compound & symmetry & system & theory & remark & result & experiment \\
\hline
Mo2CoNi & I4/mmm & - & DFT-r2SCAN & - & energy of formation 0.07 eV per atom & - \\
SnZnS2 & - & 2D sheet & DFT (LDA) & doubtful & electron affinity 3.58 eV & - \\
Sc4SbAsS2 & R-3m & 1 + 1 superlattice & DFT-PBEsol & - & volume 19.4 Å³ per atom & - \\
NpO2F2 & - & sheet, two layers, parallel, O over O & BEEF-vdW & - & largest spin moment on one atom 1.108 μB; binding energy of the two layers 0.061 J/m² & - \\
MnCo3Al4 & P4/mmm & - & DFT-PBEsol & - & volume 11.6 Å³ per atom & - \\
Nb2SeS & Pmm2 & 4 + 4 superlattice & SOGGA & - & volume 16.0 Å³ per atom & - \\
HfSSe & - & 2D sheet, parallel bilayer, Se-on-Hf stacking & PBE0@PBE & doubtful & electron affinity 4.37 eV & - \\
TiS2 & I-42d & - & WC & - & mean electron mass 1.27 electron masses & TiS2 (C6 (CdI2 type), P-3m1): electron mass = 1.5 m_e (9e+20 carriers per cm³, 298 K, n-type, slightly Ti-rich) \\
YScC3N6 & Cm & 1/1 superlattice & optB88-vdW & - & calculated band gap 2.01 eV & - \\
Hf2Ge & I4/mcm & - & AM05 & - & calculated band gap 0.00 eV & band gap = 0 eV (metallic, no gap) \\
TaNi2Pd & Pmmn & - & vdW-DF2 & - & density of states within about 0.4 eV of the Fermi level 0.597 states/eV per atom & - \\
Al4N2PAs & Amm2 & - & DFT-r2SCAN & - & reflectance at 589 nm 20.69 %; refractive index at 589 nm 2.648; extinction coefficient at 589 nm 0.218; refractive index at 193 nm 2.719; extinction coefficient at 193 nm 2.225 & - \\
Ti2Ni3 & I4/mmm & - & PBEsol+DMFT & - & largest lasting moment of a d shell in the paramagnet 0.118 μB; largest instantaneous moment of a d shell 1.624 μB; mass enhancement of the quasiparticles 1.258 & - \\
MgLa2C2 & I4/mmm & - & DFT-r2SCAN & - & volume 21.6 Å³ per atom & - \\
cubic perovskite LaAlO3 & - & - & DSH & - & median energy of the optical transitions 11.58 eV & - \\
BaSiGe & P2/c & 2 + 2 superlattice & DFT-r2SCAN & - & density 4.932 g/cm³; mean distance to the nearest neighbour 2.755 Å; lattice constant a 5.381 Å; lattice constant b 8.305 Å; lattice constant c 7.172 Å; β of the conventional cell 90.12 ° & - \\
KGaS2 & C2 & - & DFT-r2SCAN & - & mean electron mass 0.37 electron masses & - \\
CsKNbVN4 & Pmm2 & 2 + 2 superlattice & DFT-PBEsol & - & mean electron mass 0.30 electron masses & - \\
LaYAs2Te2 & P21/m & 2/2 superlattice & DFT-PBEsol & - & calculated band gap 0.00 eV & - \\
Pt2In3 & P-3m1 & - & DFT-HSE06 & - & calculated band gap 0.00 eV & - \\
wurtzite-derived Mg2PN3 & - & - & HSE06+BSE & - & binding energy of the lowest direct exciton 0.784 eV; reflectance at 589 nm 12.70 %; refractive index at 589 nm 2.107 & - \\
Zn2Pb2PBi2Sb & P1 & - & PET-OMat-S (machine-learned potential) & - & volume 33.0 Å³ per atom & - \\
BaCaZrPbO6 & C2/m & 2/2 superlattice & SevenNet-l3i5 (machine-learned potential) & - & bulk modulus 122 GPa & - \\
Sr2Ag2Bi2Se3S3 & P-1 & 2/2 superlattice & PBEsol0 & doubtful: differences from other cells or methods may come from unequal k-meshes, smearings or other settings & calculated band gap 2.48 eV & - \\
MnSeTe & - & 2D sheet, parallel bilayer, Se-on-Se stacking & mTASK & doubtful & work function 4.62 eV & - \\
MgZnSbN3 & Cm & 1/1 superlattice & PET-OMat-S (machine-learned potential) & - & elastic Debye temperature 479.6 K & - \\
MgCdZnHgSe4 & Pm & 2/2 superlattice & DFT-r2SCAN & doubtful & hole mass (harmonic mean over directions) 0.299 m_e & - \\
Sc4Fe4Si3Ge & Pm & - & DFT-HSE06 & - & calculated band gap 0.00 eV & - \\
In2H2SeS & P-1 & 2/2 superlattice & rSCAN & doubtful: it includes the strain energy of another functional's geometry & energy of formation -0.46 eV per atom & - \\
TaWRh4Ni2 & Cm & 2/2 superlattice & PET-OMat-S (machine-learned potential) & - & energy of formation -0.37 eV per atom & - \\
Y2CuInC & P4/mmm & - & DFT-HSE06 & - & density of states within about 0.4 eV of the Fermi level 0.504 states/eV per atom & - \\
Ba2Sr2Hg3Ga & Pm & 2/2 superlattice & r²SCAN+D3(BJ)-ATM & - & density of states within about 0.4 eV of the Fermi level 0.782 states/eV per atom & - \\